Simulation summary

We ran PBE on La4NiCd in F-43m, no. 216 and found that its atomic volume is 30 Å³/atom.
We ran PBE on TbNi3Al9 in R32, no. 155 and found that its atomic volume is 16 Å³/atom.
We ran rigid-ion Morse (force field) on MgO in P42/mnm (+2% uniaxial strain along [001]) and found that its atomic volume is 13 Å³/atom. Experimentally, unstrained MgO (Fm-3m) has a volume of 9.34 Å³/atom (296 K, diffraction).
We ran PET-MAD-S 1.6+D3(BJ) (machine-learned potential) on rutile HfO2 and found that its atomic volume is 12 Å³/atom. Experimentally, HfO2 (P21/c) has a volume of 11.53 Å³/atom (diffraction).
When AgCuIn in P3m1, no. 156 is calculated with MACE-MPA-0 (machine-learned potential), the atomic volume is 18 Å³/atom.
When AgMn4O8 in R-3m is calculated with PET-OMat-S (machine-learned potential), the atomic volume is 13 Å³/atom.
When ordered Hf0.25Zr0.25Ti0.5O2 in Pm, no. 6 is calculated with MACE-MPA-0+D3(BJ) (machine-learned potential), the atomic volume is 12 Å³/atom.
We ran PBEsol on ordered CuGa0.5Al0.5O2 in P-3m1, no. 164 (-0.5% uniaxial strain along [11-20]) and found that its atomic volume is 10 Å³/atom.
We ran PBE on Li2CoMn3O8 in R-3m, no. 166 and found that its atomic volume is 10 Å³/atom.
When GeC in P6_3/mmc, no. 194 is calculated with PBEsol, the atomic volume is 10 Å³/atom.
When PtHgIn in P3m1, no. 156 (-1.2% biaxial strain in the (0001) plane) is calculated with PBEsol, the atomic volume is 21 Å³/atom.
When Cs2Zn3GeAs4 in C222 is calculated with PBE, the atomic volume is 27 Å³/atom.
When Al5PAs4 in I-4m2 is calculated with PET-MAD-S 1.6 (machine-learned potential), the atomic volume is 22 Å³/atom.
We ran SevenNet-0 (machine-learned potential) on TiIn in P4/mmm, no. 123 and found that its atomic volume is 19 Å³/atom.
We ran PET-OMat-S (machine-learned potential) on ordered Zr0.5Ti0.5GeSi in C2, no. 5 and found that its atomic volume is 16 Å³/atom.
When Mn2BO3F in Pnma, no. 62 is calculated with PBE+U, the atomic volume is 11 Å³/atom.
When rock-salt CaSe in Fm-3m (+2.4% uniaxial strain along [111]) is calculated with PET-MAD-S 1.6 (machine-learned potential), the atomic volume is 27 Å³/atom.
When CuZn in R-3m, no. 166 is calculated with MACE-MPA-0 (machine-learned potential), the atomic volume is 13 Å³/atom. As measured, CuZn (Pm-3m) has a volume of 12.77 Å³/atom (diffraction).
When D8m Mo5Si3 (+1% biaxial strain in the (001) plane) is calculated with PBEsol, the atomic volume is 14 Å³/atom. When unstrained Mo5Si3 (I4/mcm) is measured, the volume is 14.17 Å³/atom (diffraction).
We ran PBE on LuYSc2O6 in P4/mmm, no. 123 and found that its atomic volume is 13 Å³/atom.
We ran LDA on Pb5C4Ge in P3m1 and found that its atomic volume is 19 Å³/atom.
We ran PET-OMat-S (machine-learned potential) on IrPdNiSi6 in Imm2 and found that its atomic volume is 15 Å³/atom.
We ran PET-MAD-S 1.6 (machine-learned potential) on ordered Cd0.5Zn0.5S0.5Se0.5 in P3m1, no. 156 (-1.2% uniaxial strain along [0001]) and found that its atomic volume is 24 Å³/atom.
When K4AgAuBi2 in C2/m, no. 12 (-0.5% biaxial strain in the (100) plane) is calculated with SevenNet-0 (machine-learned potential), the atomic volume is 36 Å³/atom.
When TiTaC2 in P4/mmm, no. 123 is calculated with r²SCAN, the atomic volume is 11 Å³/atom.
We ran MACE-MPA-0 (machine-learned potential) on PdPt3Si4 in Amm2, no. 38 and found that its atomic volume is 14 Å³/atom.
When 15R-ZnS is calculated with PBEsol, the atomic volume is 19 Å³/atom. When ZnS (R3m) is measured, the volume is 19.85 Å³/atom (15-layer polytype, diffraction).
When Al3NPAs in P3m1 (+1.2% uniaxial strain along [0001]) is calculated with LDA, the atomic volume is 17 Å³/atom.
When YAu4In in F-43m, no. 216 is calculated with LDA, the atomic volume is 19 Å³/atom.
When ordered In0.75Al0.25P0.5As0.5 in Cm, no. 8 is calculated with PET-OMat-S (machine-learned potential), the atomic volume is 26 Å³/atom.
We ran r²SCAN on Sr2TiNbO6 in P4/mmm and found that its atomic volume is 13 Å³/atom.
When ordered SnS1.25Se0.75 in Cm, no. 8 (-0.5% biaxial strain in the (001) plane) is calculated with PET-OMat-S (machine-learned potential), the atomic volume is 25 Å³/atom.